Computed values

Compound, Space group, System, measured, Theory, Remark, Result
Na2SiSTe2, "I4mm, tetragonal", -, -, PET-OMat-S (machine-learned potential), -, formation energy -0.52 eV per atom
Pt-Zn compound PtZn8, "I4/mmm, tetragonal", biaxially strained by -1% in the (001) plane, -, r²SCAN, -, a-axis lattice constant 8.082 Å; c-axis lattice parameter 3.837 Å; ρ 9.515 g/cc; average nearest-neighbor distance 2.686 Å; minimum first-shell coordination distance d_min of Zn 2.674 Å; maximum first-shell bond length around zinc 2.709 Å
Mg2Mn2S3Se, "Cm, monoclinic", -, -, HSE06, -, formation energy -1.33 eV per atom
chromium antimonide (CrSb2), "Pnn2, orthorhombic", -, "CrSb2 (loellingite, Pnnm): density = 7.25 g/cm³ (80 K)", PBEsol, -, a-axis lattice constant 5.947 Å; lattice constant b 6.802 Å; c-axis lattice parameter 3.252 Å; ρ 7.461 g/cc; average nearest-neighbor distance 2.652 Å
L12 FePt3, "Pm-3m, cubic", biaxially strained by +0.8% in the (001) plane, "unstrained FePt3 (isoferroplatinum, Pm-3m): density = 18.41 g/cm³ (calculated from X-ray cell)", PBEsol, not the ground state, ρ 18.44 g/cc; average nearest-neighbor distance 2.725 Å; minimum first-shell coordination distance d_min of Fe 2.725 Å; maximum first-shell bond length around iron 2.749 Å; εzz (z normal to the (001) plane) -0.927 %
yttrium indium nitride (Y5InN6), "P2/m, monoclinic", -, -, PET-MAD-S 1.6 (machine-learned potential), -, isotropic shear modulus μ (Hill approximation) 102.0 GPa; Young's modulus (Voigt–Reuss–Hill average) 251.2 GPa; ν_VRH 0.232; longitudinal sound velocity vl (polycrystalline) 6.870 km s⁻¹; vt (polycrystal) 4.059 km s⁻¹; Debye temperature ΘD from the average sound velocity 550.5 K
Ti-Al compound Ti3Al4, "I4/mmm, tetragonal", -, -, r²SCAN, -, formation energy -0.23 eV per atom
Ga4CO4, "Cmc2_1, orthorhombic", using the Al4CO4 cell parameters, -, HSE06@PBE, -, "calculated direct gap Eg,dir 4.618 eV"
Cd3Zn3S2Se4, "P3m1, trigonal", -, -, SevenNet-0 (machine-learned potential), -, elastic constant C44 13.67 GPa; ν_VRH 0.360; longitudinal sound velocity vl (polycrystalline) 3.819 km s⁻¹; vt (polycrystal) 1.785 km s⁻¹; Debye temperature ΘD from the average sound velocity 203.3 K
CS2, "P4_2/mnm, tetragonal", -, -, r2SCAN+D3(BJ), -, atomic volume 26.9 Å3/atom
calcium tin selenide (CaSn4Se5), "R-3m, rhombohedral", -, -, HSEsol, -, calculated energy gap 0.18 eV
ZrTiSe2Te2, "P3m1, trigonal", pressurized to 4.5 GPa, -, rev-vdW-DF2, -, density of states within about 0.2 eV of the Fermi energy 0.387 states/eV per atom
In5Ga3Te4Se4, P3m1, -1% biaxial strain in the (0001) plane, -, HSE06+D3, -, a-axis lattice constant 4.027 Å; c-axis lattice parameter 34.98 Å; ρ 5.439 g/cc; average nearest-neighbor distance 2.647 Å; minimum first-shell coordination distance d_min of Ga 2.547 Å; maximum first-shell bond length around gallium 2.654 Å
In3GaAs3Sb, "Cm, monoclinic", -, -, PBEsol, -, atomic volume 28.4 Å3/atom
CrAs2Se6, R3, +1.6% biaxial strain in the (0001) plane, -, HSEsol, -, total magnetic moment per atom 0.22 μ_B/atom
molybdenum oxide (MoO2), "Fm-3m, cubic", -, -, r²SCAN, -, maximum site-projected spin moment 1.827 Bohr magnetons; energy relative to the Pa-3 phase -51.93 meV per atom
hexagonal Be3N2, -, biaxially strained by -1.5% in the (0001) plane, unstrained Be3N2 (Ia-3): volume = 6.75 Å³/atom (diffraction), optB88-vdW, -, atomic volume 6.7 Å3/atom
SrCu2SiSe4, "I222, orthorhombic", -, -, MN12-SX, -, calculated energy gap 1.43 eV
rubidium samarium oxide (RbSmO2), "R-3m, rhombohedral", under uniaxial strain of +1.5% in the [0001] direction, -, PBEsol, -, ⟨ε⊥⟩ -0.265 %
Na3TeF, "Pm-3m, cubic", biaxially strained by +0.5% in the (001) plane, -, WC, doubtful, hole effective mass mh* harmonically averaged over directions 0.787 m_e
ZrSiTe, -, "isolated sheet, uniaxial strain of +1% parallel to the shortest primitive vector", -, r²SCAN, doubtful, workfunction 4.87 eV
Hg7S2Te5, "R3m, rhombohedral", pressurized to 1 GPa, -, Stillinger-Weber (force field), -, atomic volume 30.3 Å3/atom
RuIrO4, Pmn21, "+2.4% biaxial strain in the (001) plane, other dimensions held", -, r²SCAN, -, average nearest-neighbor distance 1.976 Å; minimum first-shell coordination distance d_min of O 1.952 Å; maximum first-shell bond length around oxygen 2.032 Å
brookite TiO2, "Pbca, orthorhombic", "ε = +1.5% along [100], all other strain components zero", "unstrained TiO2 (brookite, Pbca): band gap = 3.2 eV (direct)", vdW-DF-cx, -, calculated energy gap 2.21 eV